First-principles data

AM05 gives CuRuZrSc (space group F-43m) (cell parameters taken from ScZrRuIr) (remark: doubtful) a mean Fermi velocity ⟨v$_{F}$⟩ of 4.100 10⁵ m/s. DFT-r2SCAN gives NbTaSn$_{2}$O$_{7}$ (space group Cm) (uniaxially strained by +3% along [001], zero transverse strain) a static relative permittivity of 29.3. BEEF-vdW gives SnGeSi (space group C2/m) (-2.4% biaxial strain in the (100) plane, other dimensions held) a density of states within about 0.2 eV of the Fermi energy of 0.032 states/eV per atom, an energy difference ΔE with respect to the unstrained lattice of 14.07 meV atom⁻¹ and an average of the two in-plane principal stresses (tension taken as positive) of -3.646 GPa. GW (G0W0@r²SCAN) gives CdAgNaGeO$_{4}$ (space group I-4) a calculated energy gap of 2.25 eV. vdW-DF2 predicts that SnPt$_{2}$La (space group R-3m) has a mean atomic volume of 25.1 A^3/atom. DFT-HSE06 gives lithium orthotantalate (Li$_{3}$TaO$_{4}$) (space group C2/m) (+2% (001) biaxial strain, out-of-plane dimension fixed) a calculated energy gap of 4.00 eV. Experiment gives unstrained Li3TaO4 (alloy, Fm-3m) a band gap of 4.65 eV. HSE06+D3 gives RuHfI$_{6}$ (space group P-31m) (-1.5% (0001) biaxial strain) a cell length a of 7.247 angstrom, a c-axis length of 6.488 angstrom, a theoretical density of 5.858 g/cm^3, an average nearest-neighbor distance of 2.725 angstrom, a distance from ruthenium to the closest atom in its first coordination shell of 2.712 angstrom and a longest Ru–X distance (X = first-shell neighbor) of 2.712 angstrom. B3LYP gives Rb2CaCl2I2 (space group I4/mmm) (at 1.5 GPa) a calculated smallest direct gap of 5.719 eV. MGGAC gives Zn$_{2}$CdMgTe$_{4}$ (space group I-42m) a calculated energy gap of 2.65 eV. DFT (LDA) predicts that Ag$_{2}$CuSr$_{3}$As$_{3}$ (space group R32) (pressurized to 6 GPa) has a density of states within about 0.2 eV of the Fermi energy of 0.201 states/eV per atom. DFT-PBEsol gives Ti2WIn (space group P4/mmm) an E$_{form}$ of -0.21 eV per atom. DFT (LDA) gives MgNi2AsP (space group Fmm2) a mean atomic volume of 13.8 A^3/atom.